With HSE06 hybrid DFT, we obtain for Ni2Ga2Ge (space group C2/m) a volume of 13.7 Å³ per atom.

Calculations on Ga₄AlInAs₂Sb₄ (space group C2, #5) with HSE06 hybrid DFT yield a volume of 27.8 Å³ per atom.

With PET-OMat-S (machine-learned potential), we obtain for ScZnAlO₄ (space group Imma, #74) a volume of 11.0 Å³ per atom.

Calculations on Y₂C electride with r2SCAN+SOC yield a volume of 23.2 Å³ per atom. As measured, Y2C (R-3m) has a volume of 22.71 Å³/atom (diffraction).

Calculations on ZnTiPt6 (space group P4/mmm) with HSE06 hybrid DFT yield a volume of 14.8 Å³ per atom.

With HSE06 hybrid DFT, we obtain for β-Bi₂Ti₄O₁₁ (under biaxial strain of +2% in the (001) plane) a volume of 12.4 Å³ per atom. Experimentally, unstrained Bi2Ti4O11 (C2/m) has a volume of 12.24 Å³/atom (diffraction).

With HSE06 hybrid DFT, we obtain for MgCuPd₂ (space group P4/mmm, #123) a volume of 14.4 Å³ per atom.

Calculations on Mn2P (space group P4/nmm) with MS-B86bl (remark: not the ground state; doubtful) yield a volume of 12.2 Å³ per atom. In the lab, Mn2P (P-62m) shows a volume of 12.26 Å³/atom (diffraction).